At the the Bethe-Salpeter equation (on r2SCAN's bands) level, Na<sub>2</sub>Li<sub>2</sub>TiS<sub>4</sub> [I-42m, No. 121] shows a total oscillator strength of the lowest bright exciton of 0.63 per nm³, a singlet–triplet energy gap ΔE<sub>ST</sub> of 230.3 meV, an oscillator strength f of the lowest-energy bright exciton, maximized over light polarization of 0.9 per nm³, an E<sub>b</sub>^BSE (lowest singlet exciton) of 1.778 eV, an E(first bright exciton) − E(S<sub>1</sub>) of 205 meV and an energy of the first non-dark singlet exciton relative to the lowest singlet of 205 meV.
According to r2SCAN+rVV10, K<sub>3</sub>Pd<sub>2</sub>AuH<sub>7</sub> [Pmmm, No. 47] has a density ρ of 5.08 g/cm3, an atomisation energy per atom of 2.69 eV/atom and a N(E<sub>F</sub>) of 0.099 per eV per atom.
According to r2SCAN+rVV10, LiBr<sub>3</sub>·H<sub>2</sub>O [Cm, No. 8] has a computed bandgap of 2.1 eV.
At the r2SCAN level, MgTi<sub>3</sub>N<sub>4</sub> [Cmmm, No. 65] shows a volume of 10 A^3/atom.
At the PBEsol level, Li<sub>3</sub>Au<sub>2</sub>Ga<sub>3</sub> [P-4m2, No. 115] (wavelength: 633, thickness: 10) shows a minimum plasma energy over polarizations of 5.89 eV, a second-largest principal plasma energy ħω_p as a fraction of the largest of 1, an optical reflectance for 633 nm light of 67 %, a quasi-static Q<sub>LSPR</sub> (−ε<sub>1</sub>/ε<sub>2</sub>) at 633 nm of 0.59, a CIELAB L* of 86 and a CIELAB a* of -2.
According to r2SCAN, Ni<sub>5</sub>Be<sub>2</sub>H<sub>2</sub> [P4/mmm, No. 123] has a volume of 8 A^3/atom.
According to r2SCAN, Sm2WSiO8 [I-4] has a volume of 12 A^3/atom.
At the r2SCAN's bands fitted to HSE06's (with spin-orbit coupling) level, K<sub>3</sub>Au<sub>3</sub>Sb<sub>2</sub> [R-3m, No. 166] (temperature: 600, bands: hse06, doping: 20) shows a bandgap of the input band structure (HSE06 with spin-orbit coupling, negative if the bands overlap) of 1.10 eV.
At the r2SCAN level, InSeI [P3m1, No. 156] shows an effective hole mass m<sub>h</sub>* along the direction of largest mass of 8.64 m_e, an energy separation to the next band at the valence band maximum of 0.00 eV, a minimum energy separation to the next conduction band for states near the CBM of 4.02 eV, a closest approach in energy of the top valence band to the next lower band around the VBM of 0.00 eV and an electron effective mass averaged in the layer plane from r2SCAN of 0.18 m_e.
According to r2SCAN, Heusler YPd<sub>2</sub>Sn has a line resistivity at 8 nm linewidth and 300 K (square cross-section, r2SCAN) of 125.4 micro-ohm cm.
At the r2SCAN level, SrCdO2 [R-3m] shows an ε<sub>∞</sub> (r2SCAN) of 4.34.
At the r2SCAN level, CaMo<sub>2</sub>Al<sub>20</sub> [Fd-3m, No. 227] shows a formation energy from the elements of -0.2 eV/atom.
According to r2SCAN+D4, Cu4SI2 [P21] has an electron density-of-states effective mass of 0.39 m_e, a minimum energy separation to the next conduction band for states near the CBM of 0.05 eV, a m*<sub>e</sub> along the lightest axis of 0.26 m_e, a heaviest principal electron mass of 0.70 m_e, an energy separation to the next conduction band at the CBM of 0.12 eV and a hole density-of-states effective mass of 3.34 m_e.
According to r2SCAN with independent particles and HSE06's gap, RbK2(TeO3)F [Cm] (gap: HSE06, wavelength: 532, thickness: 500) has an ε<sub>∞</sub> (IPA) of 2.74.
At the perturbation theory (r2SCAN) level, BPN<sub>2</sub> [Pmn2<sub>1</sub>, No. 31] (temperature: 300, bands: hse06, carriers: holes, doping: 19) shows an AMSET input high-frequency relative permittivity of 5.3.
According to HSE06 with spin-orbit coupling, SrAg4Bi2 [R-3m] has a bandgap calculated using HSE06 with SOC of 0.00 eV.
At the r2SCAN+rVV10 with independent particles and HSE06's gap, at 589 nm level, Na<sub>2</sub>ZnS<sub>2</sub> [Ibam, No. 72] shows a birefringence at 589 nm (if below the direct band gap) of 0.097 and a refractive index at 589 nm (for photon energies below the direct gap) of 2.12.
At the r2SCAN level, Ni3P [R3] shows a volume of 11 A^3/atom. In experiments on Ni3P (I-4), the volume is 10.98 Å³/atom (diffraction).
At the r2SCAN+rVV10 level, KLi<sub>2</sub>F<sub>3</sub> [I4/mmm, No. 139] shows a volume of 11 A^3/atom.
According to r2SCAN+rVV10, Li<sub>4</sub>CdAs<sub>2</sub> [Pmm2, No. 25] has a density ρ of 4.05 g/cm3, a decomposition energy (negative if stable) of 26 meV atom⁻¹ and an atomisation energy per atom of 2.68 eV/atom.
At the r2SCAN level, clinopyroxene CaMgGe<sub>2</sub>O<sub>6</sub> shows a net magnetization of 0.0 Bohr magnetons per atom.
According to Boltzmann equation in r2SCAN, K<sub>2</sub>Hf(AsO<sub>4</sub>)<sub>2</sub> [P-3, No. 147] has a fraction of the phonon thermal conductivity carried by interband tunneling at 300 K (r2SCAN BTE) of 14 %, a r²SCAN-calculated mean κ<sub>ph</sub> at 300 K of 1.87 W m⁻¹ K⁻¹, a κ<sub>L</sub> anisotropy (max/min) at 300 K from the r²SCAN phonon BTE of 1.51, a minimum over directions of the lattice thermal conductivity κ<sub>l</sub> at 300 K from r2SCAN Boltzmann transport of 1.39 W m⁻¹ K⁻¹ and a ⟨Γ/ω⟩ (phonon BTE, r2SCAN, 300 K) of 4.8 %.
At the DD-r2SCANH with spin-orbit coupling level, Cs2AgSbCl6 double perovskite [Fm-3m] shows a bandgap difference (lowest direct − fundamental, DD-r2SCANH) of 1.06 eV.
At the r2SCAN level, PbTeF<sub>6</sub> [Fdd2, No. 43] shows a formation energy from the elements of -2.4 eV/atom.